First-principles data

At the PET-OMat-S (machine-learned potential) level, SnSiGe2 [P3m1, no. 156] (+4.5% uniaxial strain along [1-100]) (remark: without LO-TO splitting) shows a highest optical phonon frequency at Γ of 366 cm-1.

According to HSE, InNiAu2 [I-4m2, no. 119] (remark: doubtful: it includes the strain energy of another functional's geometry) has a ΔH_f of -0.09 eV atom⁻¹.

At the HSE level, Ca2Pd3Si [R-3m] (+2% biaxial strain in the (11-20) plane, other dimensions held) shows a density of states within about 0.2 eV of the Fermi energy of 0.187 states/eV per atom, an E_strained − E_unstrained of 10.17 meV/atom and a mean biaxial stress (tension positive) of 4.242 GPa.

At the HSE level, Ni2PtCoFe2 [P4mm, no. 99] (-1.6% biaxial strain in the (110) plane) (remark: doubtful: it relaxed to a cell whose proportions differ from the given one's by over 8%) shows a calculated bandgap energy of 0.00 eV.

At the optB88-vdW level, Ag2HgI4 (silver tetraiodomercurate) [P-42m, no. 111] shows a V/N of 38.8 A^3/atom. As measured, Ag2HgI4 (P-42m) has a volume of 36.41 Å³/atom (diffraction).

According to BEEF-vdW, PdRhLaCa [C2, no. 5] has a density of states within about 0.4 eV of the Fermi energy of 0.417 states/eV per atom.

At the GGA-PBEsol level, AuPtRhHf [Pmmm, no. 47] shows a V/N of 15.9 A^3/atom.

At the TASK level, B4PAsSb2 [Amm2] shows a hole eff. mass (directional harmonic avg.) of 0.190 m_0.

At the GGA-PBEsol level, LuCuOTe [P4/nmm] (remark: without LO-TO splitting) shows a highest optical phonon frequency at Γ of 513 cm-1.

According to HSE, AlIn3As4 [R3m, no. 160] (+2.4% uniaxial strain along [11-20], other dimensions held) has a calculated E_g^dir of 0.622 eV, an E_strained − E_unstrained of 5.214 meV/atom and a tension-positive uniaxial stress of 2.528 GPa.

At the DFT-LDA level, gray As [R-3m] shows a frequency of the lowest Γ-point optical mode (negative values denote imaginary frequencies) of 159.8 cm-1.

According to r²SCAN, NbTiSc2Ge2 [P-4m2, no. 115] has an electron-phonon resistivity at 300 K of 62.5 μΩ·cm.

According to GGA-PBEsol, AgAlSSe [I212121] (remark: doubtful) has a hole eff. mass (directional harmonic avg.) of 0.538 m_0.

According to HSE, CaIr2SiPb [I4mm, no. 107] has a second-order elastic constant C33 of 128.3 GPa, a second-order elastic constant C44 of 53.12 GPa, an isotropic Poisson ratio (VRH) of 0.251, a longitudinal wave speed c_L in a polycrystal of 4.085 km/s, a polycrystalline shear wave velocity of 2.357 km/s and an elastic-constant Debye temperature T_D of 288.6 K.

According to GGA-PBEsol, RhNi5Sc2B4 [Cmmm, no. 65] has a V/N of 10.6 A^3/atom.

According to HSE12s, AuCrSc2C [P4/mmm, no. 123] (at 4 GPa) has a V/N of 15.9 A^3/atom.

At the HSE level, SnCdCu2SeTe3 [Cm, no. 8] (+3% uniaxial strain along [010]) shows a calculated E_g^dir of 0.612 eV, an E_strained − E_unstrained of 4.576 meV/atom and a tension-positive uniaxial stress of 1.670 GPa.

At the HSE level, PdPtTa2 [Cmmm, no. 65] shows a frequency of the lowest Γ-point optical mode (negative values denote imaginary frequencies) of 56.37 cm-1.

According to MACE-MPA-0 (machine-learned potential), Zr2Co [I4/mcm] (remark: without LO-TO splitting) has a highest optical phonon frequency at Γ of 178 cm-1.

According to HISS, AlPd2 [I4/mmm] has a density of states within about 0.2 eV of the Fermi energy of 0.283 states/eV per atom and a mean Fermi velocity ⟨v_F⟩ of 8.989 10⁵ m/s.

At the GGA-PBEsol level, TiPbTeO6 [P312, no. 149] shows an elastic-constant Debye temperature T_D of 360.9 K.

According to HSE, Ba2KO6At [R-3, no. 148] has a frequency of the lowest Γ-point optical mode (negative values denote imaginary frequencies) of 47.10 cm-1.

According to r²SCAN, Sc3As2S [P-3m1, no. 164] has a density of states within about 0.2 eV of the Fermi energy of 0.299 states/eV per atom.

At the MS-PBEl level, SnMg2Se4 [I-42m, no. 121] shows a V/N of 30.2 A^3/atom.